Simulation summary

With PBEsol, we obtain for rhombohedral CaCNSb (R3m) (pressure: 1.5 GPa) a lowest ω_opt(Γ) (< 0 if imaginary) of 67.48 cm-1. With r²SCAN, we obtain for monoclinic Ti2VCN2 (C2/m) (chemically ordered, Immm) a computed electronic band gap of 0.00 eV. Calculations on monoclinic CdZnO2 (Cm) (44% unlike-species pairs, Cm ordering) with PET-OMAD-S (machine-learned potential) yield an energy relative to the Cm ordering with 61% unlike pairs of 22.12 meV atom⁻¹. With PBE+D4, we obtain for hexagonal Al2SeS (P-6m2) a mh* (harmonic average over directions) of 0.513 mₑ. Calculations on CuAl5 (Amm2) with EAM (force field) (remark: doubtful: it relaxed to a cell whose proportions differ from the given one's by over 8%) yield a bulk elastic modulus of 91 GPa. Calculations on HgZnSTe (P3m1) with PET-OMAD-S+D3(BJ) (machine-learned potential) yield a Voigt–Reuss–Hill shear modulus of 11.59 GPa, an E_VRH of 32.38 GPa, a C11 of 58.66 GPa, a C12 of 47.09 GPa, a C13 of 38.51 GPa and a C33 of 116.7 GPa. With r²SCAN, we obtain for monoclinic TiGeSiO6 (P2) ((001) in-plane biaxial strain of -3%) (remark: doubtful) a conduction-band effective mass of 3.15 mₑ. Calculations on hexagonal Co2RhNiP2 (P-62m) with PBE yield a unit-cell edge length a of 6.024 Å, a lattice parameter c of 6.682 Å, a ρ of 8.098 g/cc, an average nearest-neighbor distance of 2.274 Å, a min. Rh–1NN distance of 2.225 Å and a longest Rh bond length in the first coordination shell of 2.383 Å. With PBE, we obtain for tetragonal BaSrIrO4 (I4mm) (uniaxial [100] strain of -4.5%) a N(E) within ~0.2 eV of EF of 0.322 states/eV per atom and a uniaxial stress σ (positive in tension) of -6.781 GPa. Calculations on orthorhombic Ag3Hg3Sn2 (Pmm2) with PBE+SOC yield a N(E) within ~0.2 eV of EF of 0.385 states/eV per atom. With r²SCAN, we obtain for monoclinic HfZrO4 (Pc) ((001) in-plane biaxial strain of -1.6%) a mh* (harmonic average over directions) of 2.109 mₑ, a strain energy of 8.356 meV atom⁻¹ and an avg. in-plane stress (+ = tension) of -7.073 GPa. Calculations on tetragonal PdPt4Ni3 (P4mm) with PBEsol yield a ρ of 16.55 g/cc, an average nearest-neighbor distance of 2.575 Å, a unit-cell edge length a of 3.800 Å, a lattice parameter c of 7.386 Å and a mean Pd-site bond distance (CN = 12) of 2.689 Å. Calculations on α-Ta2C with LAK yield a N(E) within ~0.2 eV of EF of 0.208 states/eV per atom and a mean magnitude of the group velocity on the Fermi surface of 5.526 10⁵ m/s. With PBE+D3, we obtain for Ce2Cl3Br3 (Pm) (remark: doubtful: it includes the strain energy of another functional's geometry) a heat of formation of -2.17 eV/atom. Experimentally, CsCuCl3 (P6122) has a volume of 26.94 Å³/atom (diffraction). Calculations on high-temperature hexagonal CsCuCl3 (P63/mmc) with PBE yield a cell volume per atom of 28.2 Å^3/atom. With PBE, we obtain for orthorhombic GaAl2P3 (Cmc2_1) (33% unlike-species pairs, Cmc21 ordering) an energy relative to the Cm ordering of -0.505 meV atom⁻¹. Calculations on rhombohedral Zr3Si3N8 (R3) (cell parameters taken from Zr3Ge3N8) with TASK yield a computed electronic band gap of 3.08 eV. With LDA, we obtain for tetragonal Ba2ZrSnO6 (P4/mmm) (remark: without LO-TO splitting) a highest-frequency Γ mode without LO–TO splitting of 767 cm-1. In experiments on LiZnN (F-43m), the volume is 9.67 Å³/atom (diffraction). Calculations on half-Heusler LiZnN with vdW-DF-C09 yield a cell volume per atom of 9.7 Å^3/atom. Calculations on GeSi7C7Sn (P3m1) (-1% uniaxial strain along [0001]) with GFN1-xTB (tight binding) yield a computed electronic band gap of 0.00 eV. With PET-MAD-S 1.6 (machine-learned potential), we obtain for TaW2Ti (Pmmm) a bulk elastic modulus of 186 GPa. Calculations on hexagonal Li2AsCl (P-6m2) with PET-OMAD-S (machine-learned potential) yield a cell volume per atom of 18.2 Å^3/atom. Calculations on ScZr3Si4 (Imm2) (+1% biaxial strain in the (001) plane) with PBE yield a N(E) within ~0.2 eV of EF of 0.474 states/eV per atom, a strain energy of 3.010 meV atom⁻¹ and an avg. in-plane stress (+ = tension) of 2.801 GPa. As measured, WO3 (P21/c) has a bulk modulus of 27 GPa. With PBE, we obtain for h-WO3 (P6/mmm) a bulk elastic modulus of 177 GPa. Calculations on M'-YTaO4 (P2/c) (+1% biaxial strain in the (100) plane, other dimensions held) with AM05 yield a strain energy of 2.553 meV atom⁻¹ and an avg. in-plane stress (+ = tension) of 3.254 GPa. Calculations on orthorhombic TiGeSi2O8 (Imm2) with MS2 yield a mh* (harmonic average over directions) of 1.460 mₑ. Calculations on a freestanding sheet of W2MoS4Se2 with PBEsol yield a unit-cell edge length a of 3.186 Å, a cell length b of 16.54 Å, an average nearest-neighbor distance of 2.422 Å and a geometric thickness (center to center of the outermost atoms) of 3.299 Å. Calculations on Ga3AlP4 (Amm2) (+1% biaxial strain in the (001) plane) with PBE (remark: doubtful) yield a conduction-band effective mass of 0.22 mₑ. Calculations on a sheet of FeTaSe4 (+2.4% uniaxial strain along a shortest lattice vector) with r²SCAN yield a N(E) within ~0.2 eV of EF of 0.247 states/eV per atom, a strain energy of 5.439 meV atom⁻¹ and a uniaxial stress (tension positive) of 2.194 N/m. Experimentally, unstrained ScPb2TaO6 (Fm-3m) has a highest zone-centre phonon of 823 cm⁻¹ (single crystal, Raman scattering). Calculations on orthorhombic ScPb2TaO6 (Pmm2) ((001) in-plane biaxial strain of +0.5%) with PBEsol (remark: without LO-TO splitting) yield a highest-frequency Γ mode without LO–TO splitting of 735 cm-1. With PBEsol, we obtain for K4Ag2AsBi (Amm2) (+1.5% biaxial strain in the (001) plane) (remark: doubtful) a static εr of 13.0. With PBEsol+D3(BJ), we obtain for orthorhombic MgCd2Se3 (Imm2) a mh* (harmonic average over directions) of 0.283 mₑ.